We ran LDA on WSSe [P6̄m2, no. 187] (remark: doubtful: it includes the strain energy of another functional's geometry) and found that its ΔEf is -0.8 eV/atom.
When Hf2ZrTaO8 [C222] is calculated with GGA-PBE, the D_calc is 7.446 g/cm3, the mean NN distance is 2.053 Å, the unit-cell parameter a is 5.696 Å, the b-axis length is 10.41 Å, the lattice parameter c is 5.693 Å and the mean Ta-site bond distance (CN = 6) is 2.042 Å.
We ran GGA-PBEsol on AuHgPbP₂ [Cm, no. 8] (-1.2% uniaxial strain along [001]) and found that its DOS near EF (about ±0.2 eV) is 0.343 states/eV per atom, its E_strain is 0.466 meV per atom and its σ (uniaxial, tension positive) is -0.531 GPa.
When CdZn₂O₃ [P6₃mc, no. 186] (+1.6% uniaxial strain along [0001]) is calculated with r²SCAN, the lowest optical phonon frequency at Γ (imaginary shown as negative) is 28.93 cm⁻¹.
We ran r²SCAN on CsCl-type MgPd [Pm-3m] (+2% uniaxial strain along [001]) and found that its lowest optical phonon frequency at Γ (imaginary shown as negative) is 245.3 cm⁻¹.
We ran PET-OMat-S (machine-learned potential) on CoPdNi2Ge4 [Pm] and found that its arithmetic mean of the Voigt and Reuss shear moduli is 54.12 GPa and its VRH Young's modulus is 143.6 GPa.
When SbBN₂ [Pmma, no. 51] is calculated with rVV10, the lowest optical phonon frequency at Γ (imaginary shown as negative) is -114.7 cm⁻¹.
We ran GGA-PBEsol on GaAl₃O₆ [Pm, no. 6] and found that its mean atomic volume is 9 A^3/atom.
When LiTi₂N₃ [Cmcm, no. 63] is calculated with GGA-PBEsol, the mean atomic volume is 11 A^3/atom.
We ran EAM (force field) on Pt₃Ni₃Al₂ [Pmmm, no. 47] (remark: without LO-TO splitting) and found that its highest phonon wavenumber at q = 0 (without LO–TO splitting) is 307 cm⁻¹.
When PbTiO₃ [Amm2, no. 38] (-2% biaxial strain in the (001) plane) is calculated with GGA-PBE, the longest Ti bond length in the first coordination shell is 1.949 Å and the out-of-plane strain normal to (001) is 1.557 %.
When LiZnN [F4̄3m, no. 216] is calculated with LDA (remark: without LO-TO splitting), the highest phonon wavenumber at q = 0 (without LO–TO splitting) is 496 cm⁻¹.
When SrSi₂Ge [P4/mmm, no. 123] (at 0.5 GPa) is calculated with revPBE, the mean atomic volume is 21 A^3/atom.
When TaWNi6 [P-6m2] is calculated with PET-OMat-S (machine-learned potential), the mean atomic volume is 12 A^3/atom.
When Zr₂W₃N₅ [R3̄m, no. 166] (at 20 GPa) is calculated with LDA, the theoretical band-gap energy is 0.0 eV.
When Ta₂O₅ [Cmmm, no. 65] (+4.5% uniaxial strain along [001]) is calculated with LDA, the E_strain is 57.77 meV per atom and the σ (uniaxial, tension positive) is 29.09 GPa.
We ran GGA-PBEsol on Cs2S3 [Cmc21] (-2% biaxial strain in the (010) plane) and found that its mean atomic volume is 32 A^3/atom. Experiment gives unstrained Cs2S3 (Cmc21) a volume of 34.21 Å³/atom (diffraction).
We ran GGA-PBE on AlGa₃N₄ [Pm, no. 6] and found that its D_calc is 5.284 g/cm3, its mean NN distance is 1.935 Å, its unit-cell parameter a is 5.194 Å, its b-axis length is 3.195 Å, its lattice parameter c is 5.532 Å and its interaxial angle β in the conventional cell is 90.04 °.
We ran GGA-PBE on WSi2 [Fm-3m] and found that its mean atomic volume is 17 A^3/atom. Experimentally, WSi2 (I4/mmm) has a volume of 13.48 Å³/atom (diffraction).
When ScTiAl₂O₆ [P3̄m1, no. 164] (on the lattice of ScYAl2O6) is calculated with GGA-PBE, the net magnetic moment μ is 0.1 μ_B/atom.
We ran r²SCAN on an isolated sheet of Pt₂SSe₃ and found that its theoretical band-gap energy is 1.7 eV.
We ran r²SCAN on calcite-type FeBO₃ (-0.8% uniaxial strain along [0001]) (remark: not the ground state) and found that its net magnetic moment μ is 1.0 μ_B/atom.
When RuNiGe2 [P4/mmm] (-1.5% biaxial strain in the (001) plane) is calculated with GGA-PBE, the out-of-plane strain normal to (001) is 1.921 %.
We ran PET-MAD-S 1.6 (machine-learned potential) on Ge₃N₄ [P31c, no. 159] and found that its stiffness matrix element C44 is 91.48 GPa.
We ran r2SCAN+rVV10 on Mn4Pd2AlBi [Cm] (remark: not the ground state) and found that its DOS near EF (about ±0.2 eV) is 0.619 states/eV per atom, its spin polarisation near the Fermi level is -45.34 % and its highest spin moment of any atom is 3.843 μB.
We ran PET-OMAD-S (machine-learned potential) on SiC [R3̄m, no. 166] (remark: without LO-TO splitting) and found that its highest phonon wavenumber at q = 0 (without LO–TO splitting) is 951 cm⁻¹. As measured, SiC (3C (zinc blende), F-43m) has a highest zone-centre phonon of 797.5 cm⁻¹ (292 K, FTIR reflectance).
When Cu₇Ni [Fm3̄m, no. 225] (-2.4% biaxial strain in the (001) plane) is calculated with WC, the DOS near EF (about ±0.2 eV) is 0.330 states/eV per atom.
When body-centered cubic Pt is calculated with GGA-PBEsol, the DOS near EF (about ±0.2 eV) is 1.011 states/eV per atom and the average band velocity magnitude at EF is 6.545 10⁵ m/s.
When Ti₃Ta₂ [P3m1, no. 156] is calculated with EAM (force field), the lowest optical phonon frequency at Γ (imaginary shown as negative) is 10.62 cm⁻¹.
We ran GGA-PBE on Si₆Ge₅Sn [Cm, no. 8] (+3% shear strain between [010] and [100]) and found that its theoretical band-gap energy is 0.2 eV.
We ran GGA-PBE on WVO₄ [Cmmm, no. 65] (+0.5% uniaxial strain along [010]) and found that its unit-cell parameter a is 6.646 Å, its b-axis length is 6.887 Å, its lattice parameter c is 2.857 Å, its D_calc is 7.589 g/cm3, its mean NN distance is 1.970 Å and its shortest center-to-vertex distance in the O coordination polyhedron is 1.942 Å.
We ran r2SCAN0 on Rb2SnCl6 [Fm-3m] (on the lattice of Rb2SnBr6) and found that its theoretical minimum direct band gap is 5.156 eV.